When the (110) face of Ca3BN3 (space group P4/mmm) (5.1 Å thick film) is calculated with LDA, the IP is 3.2 eV.
We ran r2SCAN+D3(BJ) on a freestanding sheet of Zr2SnPtS8 (space group C2/m) (thickness of 2 layers) and found that its IP is 6.8 eV.
In the lab, WS2 (R3m) shows an electron affinity of 3.62 eV (film, 1 layer, inverse photoemission with UPS). We ran rev-vdW-DF2 on a sheet of 2H-WS2 (space group P63/mmc) (2 layers) and found that its electron affinity χ is 4.2 eV.
When the (010) face of AlGa5P6 (space group Cm) (11.7 Å thick film) is calculated with PBE, the E_surf is 0.7 J/m2.
We ran SevenNet-l3i5 (machine-learned potential) on the (110) face of Nb2Cr2CN (space group P4mm) (4.3 Å thick film) and found that its E_surf is 2.0 J/m2.
When YAl3N4 (space group Pmmm) is calculated with LDA, the crystallographic density Dx is 4.769 g/cm3, the mean nearest-neighbor separation is 2.060 Å, the unit-cell parameter a is 2.976 Å, the lattice constant b is 4.400 Å, the unit-cell parameter c is 6.007 Å and the average distance from Al to its 6 nearest neighbors is 2.114 Å.
When the (100) surface of In4AlP2As3 (space group I-4m2) (6.3 Å film) is calculated with vdW-DF-cx, the IP is 5.0 eV.
We ran HSEsol on the (100) face of TiGeO4 (space group Pmn21) (8.7 Å thick film) and found that its theoretical minimum direct energy gap is 3.847 eV.
We ran r2SCAN on P replacing Ge (site 2 of 7) in ordered Si0.5Ge0.5 (space group R3m) (4.76% P doping) and found that its unit-cell parameter a is 3.922 Å, its unit-cell parameter c is 66.90 Å, its average distance from the dopant site to its 4 nearest neighbors is 2.361 Å and its relative variation of the volume per atom is -0.664 %.
We ran r2SCAN on the (010) surface of Pb3Se2Te (space group C2/c) (6.6 Å film) and found that its work function Φ is 4.5 eV.
In experiments on HgSO4 (Pmn21), the volume is 12.65 Å³/atom (diffraction). We ran PBE+D3(BJ) on HgSO4 (mercuric sulfate) (space group Pmn21) and found that its volume is 13 A^3/atom.
We ran PBE+D3(BJ) on Bi substituting for Sn (site 2 of 2) in MoReSn2S8 (space group Pmm2) (1 in 4) and found that its substitution energy is 0.7 eV.
In the lab, MgI2 (P-3m1) shows a volume of 34.18 Å³/atom (150 K, diffraction). We ran PBE+D3(BJ) on CdI2-type magnesium iodide (space group P-3m1) and found that its volume is 34 A^3/atom.
When MgAg2 (space group Fd-3m) is calculated with LDA, the density of states within about 0.4 eV of the Fermi energy is 0.393 states/eV per atom.
When neutral Si on the Ge site in ordered Ge0.5Si0.5O2 (space group P-421m) (24-atom supercell, referenced to the pure elements) is calculated with revPBE+D3(BJ), the formation energy E_f is -3.0 eV.
When the neutral Li vacancy in Li2S (lithium sulfide) (space group I4/mmm) (biaxial ε∥ = -1% on (001), 48 atoms/cell) is calculated with PBEsol, the theoretical widest DOS gap near the Fermi level EF is 3.200 eV and the theoretical occupied-unoccupied gap is 0.000 eV.
When the (100) face of SrCa2MgPb2 (space group Pmn21) (5.1 Å thick film) is calculated with PBE (remark: doubtful: the gap is so narrow that the bands may be crossed or inverted), the theoretical energy gap is 0.0 eV.
Experimentally, InSe (P63/mmc) has a band gap of 1.34 eV (as the energy of the lowest free exciton, at 17 K, by optical absorption, on a single crystal). When a freestanding sheet of β-indium monoselenide (space group P63/mmc) (thickness of 3 layers) is calculated with HSE06@PBE, the theoretical minimum direct energy gap is 1.492 eV.
We ran r2SCAN on W replacing Nb (3-fold site) in Nb3C2I (space group P-3m1) (16.7% W doping) and found that its density of states within about 0.4 eV of the Fermi energy is 0.484 states/eV per atom.
We ran PBEsol on the (100) surface of CaFe2PAs (space group I4mm) (7.7 Å film) (remark: doubtful) and found that its work function Φ is 4.2 eV.
We ran PET-OMat-S (machine-learned potential) on Mg substituting for Al in In2GaAlO6 (space group R3) (1 in 4) and found that its substitution energy is 2.0 eV.
We ran EAM (force field) on Pt2Ni (space group P-3m1) and found that its volume is 14 A^3/atom.
We ran HSE06@PBE on a freestanding sheet of InGaSSe (space group R3m) (thickness of 3 layers) and found that its theoretical minimum direct energy gap is 1.483 eV.
When a slab model of the (0001) surface of Ti (titanium) (roughly 9 angstroms thick) is calculated with WC, the density of states within about 0.2 eV of the Fermi energy is 1.730 states/eV per atom.
When a neutral As vacancy (site 5 of 5) in In5GaPAs5 (space group P3m1) (36-atom cell) is calculated with LDA (remark: doubtful: the moment doesn't fit the electron count, so bands are partly filled on this k-mesh), the total spin moment ms of the cell is 0.625 μ_B and the maximum local spin moment is 0.111 μ_B.
We ran AM05 on the (100) face of Ba2Mn2OSe2F2 (space group I4/mmm) (4.2 Å thick film) and found that its maximum local spin moment is 4.516 μ_B.
In experiments on TiO2 (rutile, P42/mnm), the mean surface energy is 2.2 J/m² (anhydrous surface). We ran PBEsol on the (110) surface of rutile TiO2 (space group P42/mnm) (13.0 Å film) and found that its E_surf is 0.5 J/m2.
We ran PBE+D3(BJ) on a freestanding sheet of Sb4SSeTe4 (space group C2/m) (thickness of 2 layers) and found that its cleaving energy is 0.4 J/m2.
When Zr replacing Sc in Sc2InN3 (space group Immm) (10% Zr doping) is calculated with PBE, the theoretical widest DOS gap near the Fermi level EF is 1.115 eV and the theoretical occupied-unoccupied gap is 0.000 eV.
Experiment gives SrSi2 (P4332) a volume of 23.26 Å³/atom (diffraction). When SrSi2 (strontium disilicide) (space group P4332) is calculated with PBE, the volume is 24 A^3/atom.
When AlAs (F-43m) is measured, the electron affinity is 3.5 eV (approximate value). When the (110) face of AlAs (aluminum arsenide) (8.0 Å thick film) is calculated with PBEsol, the electron affinity χ is 4.4 eV.
When the (100) surface of Al5P4As (space group I-4) (13.2 Å film) is calculated with HSE06, the theoretical energy gap is 1.0 eV.